Calculated properties

hybrid DFT (HSE06) predicts that KCo(SO4)2 (C2/m) has a largest absolute integrated magnetization in any Co atomic sphere of 3.15 μ_B. hybrid DFT (HSE06) gives Sr2SmCu2GaO7 (Ima2) (remark: 4f moments left out) a largest absolute integrated magnetization in any Cu atomic sphere of 0.68 μ_B. hybrid DFT (HSE06) predicts that Cs2Li2NiF6 (C2/m) has a largest absolute integrated magnetization in any Ni atomic sphere of 1.77 μ_B. hybrid DFT (HSE06) predicts that CaLaCuGaO5 (Cm) has a largest absolute integrated magnetization in any Cu atomic sphere of 0.68 μ_B. hybrid DFT (HSE06) gives Rb3CaMn2F9 (P-3m1) a largest absolute integrated magnetization in any Mn atomic sphere of 4.26 μ_B. hybrid DFT (HSE06) predicts that Rb2PbNiBr6 (Fm-3m) has a largest absolute integrated magnetization in any Ni atomic sphere of 1.62 μ_B. hybrid DFT (HSE06) gives C14H16CuF6N8O6S2 (P-1) a largest absolute integrated magnetization in any Cu atomic sphere of 0.74 μ_B. hybrid DFT (HSE06) predicts that Cs2Co(CO3)2 (C2/m) has a largest absolute integrated magnetization in any Co atomic sphere of 2.65 μ_B. hybrid DFT (HSE06) predicts that Sr4FeMoO8 (C2/m) has a largest absolute integrated magnetization in any Fe atomic sphere of 3.99 μ_B, a largest absolute integrated magnetization in any Mo atomic sphere of 0.46 μ_B and a largest absolute integrated magnetization in any O atomic sphere of 0.12 μ_B. hybrid DFT (HSE06) gives Ag3Mg(AsO4)2 (P1) a largest absolute integrated magnetization in any Ag atomic sphere of 0.50 μ_B and a largest absolute integrated magnetization in any O atomic sphere of 0.12 μ_B. hybrid DFT (HSE06) predicts that K3CdNi2F9 (P-3m1) has a largest absolute integrated magnetization in any Ni atomic sphere of 1.75 μ_B. In the lab, FePO4 (Pnma) shows an ordered moment of 4.15 μB (for Fe, at 2 K, by neutron diffraction, on a powder). hybrid DFT (HSE06) predicts that FePO4 (I-4) has a largest absolute integrated magnetization in any Fe atomic sphere of 3.90 μ_B and a largest absolute integrated magnetization in any O atomic sphere of 0.11 μ_B.